DFT results

Q: What does DD-RSH-CAM give for Na2PdS2 (space group Cmc21)?
A: The computed energy band gap is 2.6 eV.

Task: estimate the DD-RSH-CAM result for NaCaIrH6 (space group P4/nmm) (-0.8% biaxial strain parallel to (001)).
Answer: computed energy band gap 5.9 eV

Task: estimate the B3PW91 result for wurtzite HgTe (constrained to the CdTe lattice) (remark: doubtful: the run may have ended in a false, metastable or unconverged electronic or spin state).
Answer: computed energy band gap 0.0 eV
In the lab, unstrained HgTe (phase not stated) shows a band gap of 0.0 eV (zero-gap material).

Q: What does DFT-LDA give for Y2SeO6 (space group I-42m) (constrained to the Y2SO6 lattice)?
A: The computed energy band gap is 4.0 eV.

Task: estimate the HSE result for Sn2WMoSe8 (space group P3m1) (strained +4.5% in shear between [0001] and [1-100]).
Answer: computed energy band gap 0.0 eV

Q: What does DSH give for InGaTeS5 (space group P1)?
A: The computed energy band gap is 3.0 eV.

Q: What does DD-r2SCANH give for Cs2PdHg2Cl8 (space group C2/m)?
A: The computed energy band gap is 4.9 eV.

Task: estimate the HSE result for UB2C (space group R-3m).
Answer: computed energy band gap 0.0 eV
In the lab, it shows a band gap of 0 eV (β, rhombohedral, a metal, no gap).

Task: estimate the r²SCAN result for Co6Ga5Ge (space group Cmmm) (antiferromagnetic order between adjacent (001) planes).
Answer: computed energy band gap 0.0 eV

Q: What does PBEsol+DMFT give for ZrPdGa (space group P63/mmc)?
A: The computed energy band gap is 0.0 eV.

Task: estimate the B3PW91 result for K2TeBrCl5 (space group I4mm) (uniaxial strain ε = -2.4% along [100]).
Answer: computed energy band gap 3.4 eV

Task: estimate the GGA-PBEsol result for Pd8Sn2Bi (space group C2/m) (uniaxial strain ε = +0.8% along [100]).
Answer: computed energy band gap 0.0 eV

Task: estimate the WC result for SnGe4Si (space group P3m1).
Answer: computed energy band gap 0.0 eV

Task: estimate the MS0 result for Ga4AsBi3 (space group R3m).
Answer: computed energy band gap 0.0 eV

Q: What does GGA-PBEsol give for Hf4Pt4Zn3Cd (space group P-1) (+1.2% biaxial strain parallel to (010))?
A: The computed energy band gap is 0.0 eV.

Q: What does SG4 give for Nb7Sn (space group I4/mmm) (+2.4% biaxial strain parallel to (110))?
A: The computed energy band gap is 0.0 eV.

Task: estimate the GGA-PBEsol result for Sc4NO3 (space group Pm-3m).
Answer: computed energy band gap 0.0 eV

Q: What does GGA-PBEsol give for Ti2W7 (space group P-3m1)?
A: The computed energy band gap is 0.0 eV.

Q: What does SCAN+rVV10 give for ScNbO4 (space group C2/c)?
A: The computed energy band gap is 3.8 eV.
In experiments on ScNbO4 (P2/c), the optical gap is 4.8 eV (from a fit with excitons, not a Tauc plot, at room temperature, by diffuse reflectance, on a powder).

Task: estimate the vdW-DF2 result for Sr4Ni3P (space group Pmm2).
Answer: computed energy band gap 0.0 eV

Q: What does HSE give for RaPtCl6 (space group R-3m)?
A: The computed energy band gap is 3.0 eV.

Task: estimate the revTPSS result for η-AuSn4 (space group Ccce) (uniaxial strain ε = +3.6% along [100]).
Answer: computed energy band gap 0.0 eV

Q: What does HSE give for Ta3V2CN4 (space group P3m1)?
A: The computed energy band gap is 0.0 eV.

Task: estimate the GGA-PBEsol result for BaSrGa4 (space group P2/m) (remark: doubtful: it relaxed to a cell whose proportions differ from the given one's by over 8%).
Answer: computed energy band gap 0.0 eV